Calculated properties

Zr5NiSb3 in P63/mcm, Co substituting for Ni, 16.7% Co / PBEsol / density of states within about 0.4 eV of the Fermi level 0.678 states/eV per atom
cesium peroxide in Cmce, #64, P_O defect, 1 in 16 / DD-RSH-CAM / theoretical widest gap near the Fermi level 2.865 eV / theoretical gap between filled and empty levels 2.865 eV / net spin moment of the cell 1 μB / largest spin moment on one atom 0.189 μB
Ge1 Mn3 Ta2 in R3̄m, #166, neutral Va_Mn defect, 24-atom cell / r2SCAN / density of states within about 0.4 eV of the Fermi level 0.777 states/eV per atom / spin polarisation near the Fermi level 2.97 % / net spin moment of the cell 17.46 μB / largest spin moment on one atom 2.469 μB
Co1 O6 Ra1 Te1 in P312, #149, neutral Neᵢ defect, 27-atom cell / PBEsol / density of states within about 0.4 eV of the Fermi level 0.388 states/eV per atom / spin polarisation near the Fermi level -80.66 % / net spin moment of the cell 3.001 μB / largest spin moment on one atom 0.710 μB
Br6 Cd1 V2 in C2/m, #12, 2D form, 2 layers / rVV10 (remark: not the ground state) / largest spin moment on one atom 2.657 μB
As4 Ga3 In4 P3 in Cm, #8, Sn_In defect (next to 3 As and 1 P), 1 in 12 / r2SCAN+D3(BJ)-ATM (remark: doubtful) / substitution energy 1.02 eV
(112̄0)-oriented In1 N1 Ti2 surface in R3m, #160, 7.6 Å film / PBEsol / surface energy 2.05 J/m²
Ba2 Bi2 O2 Te3 in C2/m, #12 / PBEsol (remark: without LO-TO splitting) / highest zone-center phonon 481 cm⁻¹
LiMnBO3 in P-6, Zn substituting for Li, 1 in 6 / HSE06 (remark: not the ground state; doubtful: it includes the strain energy of another functional's geometry) / substitution energy 4.25 eV
Au1 Bi1 Sn1 in F4̄3m, #216 / PET-OMAD-S (machine-learned potential) (remark: without LO-TO splitting) / highest zone-center phonon 89 cm⁻¹
Rh5Cu in C2/m / vdW-DF-C09 / density of states within about 0.2 eV of the Fermi level 1.602 states/eV per atom
vanadium(V) oxyfluoride in P2₁/c, #14 / r2SCAN+D3(BJ) / lattice constant a 5.530 Å / lattice constant b 5.062 Å / lattice constant c 9.292 Å / density 3.165 g/cm³ / mean distance to the nearest neighbour 1.703 Å / β of the conventional cell 90.97 °; vs observed: a = 5.569, b = 5.007, c = 9.341 Å (single crystal, single-crystal X-ray diffraction, on the paper's own axes); VOF3 (phase not stated): density = 2.46 g/cm³ (292 K)
Cd2 La4 O4 P3 Sb1 Zn2 in Fmm2, #42 / MACE-MPA-0 (machine-learned potential) / formation energy -1.87 eV per atom
P1 S8 V4 in F4̄3m, #216, neutral vanadium-on-sulfur antisite (4-fold site), 26-atom cell / LDA / density of states within about 0.4 eV of the Fermi level 0.638 states/eV per atom / net spin moment of the cell 0.000 μB / largest spin moment on one atom 0.000 μB
As1 Ba1 O6 Sb1 in P312, #149, neutral Va_O defect, 27-atom cell / r2SCAN / mean outward shift of the defect site's first shell of neighbours 0.028 Å / largest shift of a host atom 0.525 Å
Au3 Ca4 Cd1 Zn8 in Cm, #8 / AM05 / density of states within about 0.4 eV of the Fermi level 0.496 states/eV per atom
Ca2 Pb1 S6 Sr1 Zn2 in Amm2, #38 / WC (remark: doubtful) / hole mass (harmonic mean over directions) 1.708 m_e
Cs2 H4 Pt1 in P4₂/mnm, #136 / r2SCAN / lattice constant a 6.198 Å / lattice constant c 8.769 Å
Au1 Cu1 Pd4, slab model of the (110) surface, about 12 Å thick / PBEsol / density of states within about 0.2 eV of the Fermi level 1.388 states/eV per atom
Hf2 Se2 Te4 Ti1 in C2/m, #12 / LDA / density of states within about 0.2 eV of the Fermi level 0.303 states/eV per atom
(110)-oriented Sc1 V2 surface in I4/mmm, #139, 11.2 Å film / PBEsol / work function 4.00 eV
Ta2Ir2AlSb in I-42d, (110) surface, 4.3 Å film / LDA / work function 4.63 eV
Hg3 Se2 Te1 in P31m, #157 / r2SCAN (remark: doubtful) / formation energy -0.21 eV per atom
NbW2S3Se3 in P3m1, neutral W vacancy (site 2 of 2), 36-atom cell / optB86b-vdW (remark: doubtful: the cells may differ in a second way, such as a distortion that only some of them made, so their differences needn't come from the stated change) / density of states within about 0.4 eV of the Fermi level 0.470 states/eV per atom
Ag1 Zr3 in Pm3̄n, #223 / PBEsol / density of states within about 0.4 eV of the Fermi level 1.128 states/eV per atom
Al5 Cu4 Rh1, slab model of the (110) surface, about 9 Å thick ({310} on the underlying cubic axes) / MGGAC / density of states within about 0.2 eV of the Fermi level 0.310 states/eV per atom
SrIrSi in P213, (001) surface, 9.7 Å film / r2SCAN / work function 2.12 eV
Ba2 Cd1 in I4/mmm, #139 / OFR2 (remark: doubtful: it includes the strain energy of another functional's geometry) / formation energy -0.23 eV per atom
(100)-oriented Cs2 Ge1 I4 surface in I4/mmm, #139, 14.5 Å film / HSE06 / theoretical band gap 1.58 eV
(110)-oriented ordered NaCl₀.₈Br₀.₂ surface in C2/m, #12, 3.8 Å film / r2SCAN+D4 / theoretical smallest direct gap 4.820 eV
ordered Ta₀.₅Nb₀.₅O₂ in I4₁, #80 / PBEsol (remark: doubtful: the average over energy may be far from the value at the Fermi level itself, and can even change the other way) / density of states within about 0.4 eV of the Fermi level 0.178 states/eV per atom
Ni1 Si2 Ti1 V2 in R3̄m, #166 / PBEsol / lowest optical phonon at the zone centre (negative if imaginary) 153.8 cm⁻¹